Simulation summary

- CsInSbTe [P-1]: r²SCAN+rVV10 calculated band gap 0.97 eV
- InGeSe [R-3m]: r²SCAN+rVV10 bulk modulus 35 GPa
- wurtzite indium arsenide [P6₃mc, hexagonal]: QSGW with the vertex band gap by QSGW with the vertex 0.56 eV, least direct gap by QSGW with the vertex 0.56 eV [measured: InAs (wurtzite, P63mc): band gap = 0.48 eV (nanostructure, 10 K, polarized photocurrent spectroscopy), band gap = 0.44 eV (nanostructure, 300 K, polarized photocurrent spectroscopy)]
- As6 Be1 Si3 Zn2 (110) surface [Pna2₁, orthorhombic]: r2SCAN surface energy 0.76 J/m²
- silver tantalate [C2/m, monoclinic]: HSE06 calculated least direct gap 3.45 eV, calculated band gap with spin-orbit coupling 3.40 eV, density 7.59 g/cm³, energy above competing phases -20 meV/atom [measured: AgTaO3 (perovskite type): density = 9.244 g/cm³ (X-ray cell volume)]
- Ba3 Cu4 O8 Y1 [P4/mmm, tetragonal], O interstitial (Oᵢ): r2SCAN binding energy of one added O atom 0.98 eV, volume that one added O atom takes up -1.2 Å³, change of the cell's net moment with one O atom added -0.26 μB, size of the change of volume on adding one O atom 1.2 Å³
- RbKMgSnS4 [I222]: r2SCAN energy of formation -1.23 eV per atom
- Nb3 Ru1 (111) surface [Fm3̄m, cubic]: r²SCAN+rVV10 surface energy 3.24 J/m²
- Ni5 Zr1 [P6/mmm, hexagonal]: r2SCAN energy of formation -0.27 eV per atom [measured: Ni5 Zr1 (F-43m): formation enthalpy = -210 kJ/mol]
- CuGeO3 [C2/m]: r²SCAN+U+rVV10 net moment 0.00 μB per atom
- Cu1 Mo2 O6 [P1̄, triclinic]: r2SCAN shear modulus 44 GPa, Young's modulus 115 GPa
- zinc orthotitanate [I4̄2d, tetragonal]: r²SCAN+rVV10, without spin-orbit coupling, over all directions mean electron mass 0.55 electron masses
- Al3 Ni2 Pt1 [P3̄m1, trigonal]: r2SCAN bulk modulus 185 GPa
- KAlTe2 [C2/c]: r²SCAN+rVV10 density 3.79 g/cm³, energy above competing phases 10 meV/atom, cohesive energy 3.36 eV/atom
- As4 Ga3 Rh2 [P4̄m2, tetragonal], NM calculation: r²SCAN+rVV10 volume 20.5 Å³ per atom
- In(SeO4)(OH) [P21/c], (001) surface: HSE06, as a correction to r²SCAN+rVV10 ionisation energy by HSE06 9.28 eV, electron affinity by HSE06 at the most stable face 4.75 eV
- BaBi2O6 [Pnma]: HSE06 volume 15.4 Å³ per atom
- Sc2WO6 [P321], (10-11) surface: r2SCAN (remark: may be polar) surface energy 1.61 J/m²
- B4 Sn2 Zr3 [P3̄m1, trigonal]: r2SCAN energy of formation -0.76 eV per atom
- Al5 Ti1 [P4/nmm, tetragonal]: r2SCAN density 3.20 g/cm³, cohesive energy 4.03 eV/atom, states at Fermi level 0.434 per eV per atom
- V3O7 [I4/mmm]: r2SCAN volume 11.6 Å³ per atom
- nickel orthotellurate [R3, rhombohedral]: r²SCAN+U shear modulus 87 GPa, Young's modulus 224 GPa
- N4 Sr2 Ti1 Zr1 (100) surface [P4mm, tetragonal]: r2SCAN surface energy 1.27 J/m²
- B1 Hg1 Li1 O3 [P3, trigonal]: r2SCAN calculated least direct gap 1.90 eV